First-principles data

compound  space group  case  functional  remark  result  experimental value
Mg3YTe4  Cmmm  +2% biaxial strain in the (001) plane  GGA-PBEsol  -  spectral reflectance at 589 nm 26.44 %; n at 589 nm 3.095; extinction coefficient k at 589 nm 0.248; n at 193 nm 1.185; extinction coefficient k at 193 nm 2.187  -
LuHI$_2$  #194  ε_[11-20] = +1.6%, uniaxial  HSE06+D3  doubtful: the cell may not be fully relaxed  uniaxial tensile stress (negative in compression) 1.118 GPa  -
V2MoO8  Cmm2  -1.5% uniaxial strain along [100]  PBEsol+U  -  atomic volume 12.9 A^3/atom  unstrained V2MoO8 (Cmm2): volume = 13.18 Å³/atom (diffraction)
PdBa$_2$Se  #166  -  r2SCAN meta-GGA  -  hole effective mass m$_h$* harmonically averaged over directions 0.450 m_e; Voigt–Reuss–Hill shear modulus 18.32 GPa; Hill-averaged Young's modulus 46.62 GPa; second-order elastic constant C$_{11}$ 56.84 GPa; second-order elastic constant C$_{12}$ 19.78 GPa  -
VSnTeS2Se  Cm  on the lattice of NbSnTeS2Se  r2SCAN meta-GGA  -  magnetic moment 0.19 Bohr magnetons per atom  -
Ta$_3$HfBe$_8$  #69  -  PBEsol+SOC  -  atomic volume 11.6 A^3/atom  -
NiIrFeNb  #47  (001) biaxial strain, ε = -3%  GGA-PBEsol  -  density of states within about 0.2 eV of the Fermi energy 0.733 states/eV per atom; mean Fermi velocity ⟨v$_F$⟩ 3.330 10⁵ m/s; spin polarization around the Fermi energy -25.66 %; largest on-site spin moment 1.433 Bohr magnetons; local orbital moment on the most magnetic species 0.065 Bohr magnetons; ΔE vs. the undeformed cell 29.73 meV atom⁻¹  -
Ga$_4$In$_3$P$_3$Sb$_4$  #160  ε_[0001] = +0.75%, uniaxial  GGA-PBEsol  -  ΔE vs. the undeformed cell 0.436 meV atom⁻¹; uniaxial tensile stress (negative in compression) 0.749 GPa  -
PbSiO$_3$  #221  -  SevenNet-l3i5+D3(BJ) (machine-learned potential)  -  formation energy from the elements -1.88 eV per atom  PbSiO3 (phase not stated): formation enthalpy = -1145.7 kJ/mol, or -2.3749 eV/atom (298 K)
Sn3S4Se2  -  sheet, +3% biaxial strain in its plane  PBEsol+D3  -  electron affinity (EA) 5.24 eV  -
Sc2TiC2  C2/m  on the lattice of Sc2MnC2  r2SCAN meta-GGA  -  calculated E$_g$ 0.00 eV  -
Cu$_3$Ni$_6$Ru$_4$Co$_2$  #12  ε_[010] = -0.75%, uniaxial  HSE06 hybrid DFT  doubtful: the run may have ended in a false, metastable or unconverged electronic or spin state  density of states within about 0.4 eV of the Fermi energy 0.404 states/eV per atom; spin polarization around the Fermi energy -0.68 %; largest on-site spin moment 2.201 Bohr magnetons; ΔE vs. the undeformed cell 0.414 meV atom⁻¹  -
Ge$_2$Bi$_2$S$_5$  #164  (0001) biaxial strain, ε = +2.4%  r²SCAN+rVV10  -  median optical excitation energy 2.904 eV; ΔE vs. the undeformed cell 8.786 meV atom⁻¹; mean in-plane stress σ$_∥$ (positive = tensile) 2.545 GPa  -
MgC$_2$  #136  (100) biaxial strain, ε = +3%  HSE06 hybrid DFT  -  calculated E$_g$ 3.98 eV  -
Cu$_2$S$_3$  #166  -  rMS-RPBEl  -  density of states within about 0.2 eV of the Fermi energy 0.583 states/eV per atom  -
Ni$_2$Mo$_5$  #12  pressure: 3 GPa  r²SCAN+rVV10  -  density of states within about 0.2 eV of the Fermi energy 0.772 states/eV per atom  -
ZrS2  -  sheet  MS2  -  calculated lowest direct band-gap energy E$_{dir}$ 2.049 eV  -
Mn$_2$NdBaO$_6$  #123  -  LDA+U+SOC  -  magnetic moment 0.96 Bohr magnetons per atom  -
Ru4Ni5  I4/mmm  -  r2SCAN meta-GGA  -  incompressibility 266 GPa  -
SnGeSeTe  R3m  +2% uniaxial strain along [0001]  r²SCAN+rVV10  -  atomic volume 27.6 A^3/atom  -
Al$_3$Pd$_4$Hf  #166  (0001) biaxial strain, ε = -2%  r2SCAN meta-GGA  -  calculated E$_g$ 0.00 eV  -
MgLi2GeS4  I-42m  on the lattice of MgLi2SnS4  DD-r²SCANH  -  calculated lowest direct band-gap energy E$_{dir}$ 4.420 eV  -
Hg$_4$Mg$_3$Se$_2$Te$_5$  #160  -  PBEsol+D3  doubtful: the gap is so narrow that the bands may be crossed or inverted  calculated lowest direct band-gap energy E$_{dir}$ 0.044 eV  -
VNbHf$_2$O$_8$F$_2$  #8  -  r2SCAN meta-GGA  -  atomic volume 16.3 A^3/atom  -